First-principles data

At the PET-OMat-S+D3(BJ) (machine-learned potential) level, ordered AlSe0.25S0.75 in P3m1, No. 156 (remark: without LO-TO splitting) shows a highest Γ-point phonon frequency of 483 cm-1. According to PBE+D3(BJ), NbWS4 in P-6m2 (+1% biaxial strain in the (0001) plane) has an average volume per atom of 18.4 Å³/atom. At the PBE level, SnSi4C2Ge3 in Cm, No. 8 shows a formation energy from the elements of 0.28 eV per atom. At the vdW-DF-cx level, Ni9Fe2Mn in Cmmm, No. 65 shows a calculated band gap of 0.00 eV. At the PBEsol level, Na3VO4 in I-42m shows an average volume per atom of 14.8 Å³/atom. According to r²SCAN, SnK2BrClI4 in I4mm, No. 107 has a formation energy from the elements of -1.26 eV per atom. According to PBE, GaInSc2O6 in Cm, No. 8 (remark: doubtful: it includes the strain energy of another functional's geometry) has a formation energy from the elements of -2.55 eV per atom. At the r²SCAN level, VNb3O8 in Cmmm, No. 65 shows an a-axis lattice constant of 6.707 angstrom, a unit cell dimension b of 6.769 angstrom, a c-axis length of 6.070 angstrom, a ρ_calc of 5.516 g/cm^3 and a mean nearest-neighbour distance of 2.000 angstrom. At the AM05 level, AlGa2SbAs2 in Cm, No. 8 (-2% biaxial strain in the (001) plane) shows a calculated band gap of 0.61 eV. According to r²SCAN, La4Y2O9 in C2/m (-2.25% biaxial strain in the (001) plane, other dimensions held) has a directionally averaged hole effective mass (harmonic mean) of 1.616 m_0, a strain-induced change in total energy of 16.84 meV/atom and a ⟨σ∥⟩ (tension positive) of -7.822 GPa. At the SCAN level, AlYN2 in P4/mmm, No. 123 (on the lattice of ScAlN2) shows a lowest optical phonon frequency at Γ (imaginary shown as negative) of -379.3 cm-1. Measurements on HgO (Pnma) find a bulk modulus of 44 GPa (powder, high-pressure X-ray diffraction). At the PW91 level, HgO in P6_3mc, No. 186 shows a bulk modulus of 75 GPa. Experiment gives BP (F-43m) an electronic permittivity of 7.8 (300 K) and a refractive index of 2.98 (single crystal, Brewster angle at 778 nm). According to LDA, zinc-blende BP in F-43m, No. 216 has an ε∞ (isotropic average) of 9.203, a static refractive index n(0) averaged over directions of 3.034 and a birefringence Δn (ne − no) of 0.000. At the PBEsol level, VW2N3 in Amm2 shows a DOS near EF (about ±0.2 eV) of 0.497 states/eV per atom. According to PBEsol, Al2Co in P-3m1 (remark: without LO-TO splitting) has a highest Γ-point phonon frequency of 391 cm-1. According to PBEsol, GaMn2P3 in P-6m2, No. 187 (at 9 GPa) has a total magnetic moment per atom of 0.07 μB per atom.